Calculated properties

Crystal; Space group; System; Theory; Result; measured
MgAl2Se4; I-42m; -1.5% biaxial strain in the (001) plane; PBEsol; "minimum optical phonon frequency ω_min at the Γ point (imaginary modes negative) 82.85 cm-1; direction-averaged optical dielectric constant 5.769; directionally averaged long-wavelength refractive index 2.402; extraordinary minus ordinary refractive index -0.085"; -
In2B2P3Sb; R3m, #160; -; TM; E_form 0.18 eV/atom; -
chalcopyrite copper indium disulfide; -; (100) plane strained biaxially by -3%, remaining dimensions unchanged; B3LYP; calculated E_g 1.56 eV; unstrained CuInS2 (I-42d): band gap 1.5 eV (optical absorption and thermoreflectance)
MgZn3Se3Te; Amm2, #38; under biaxial strain of -1.5% in the (001) plane; r2SCAN; "cell length a 4.074 angstrom; b-axis length 8.159 angstrom; lattice constant c 11.91 angstrom; mass density 4.904 g cm⁻³; average nearest-neighbor distance ⟨d_NN⟩ 2.479 angstrom; minimum first-shell distance around Mg 2.559 angstrom"; -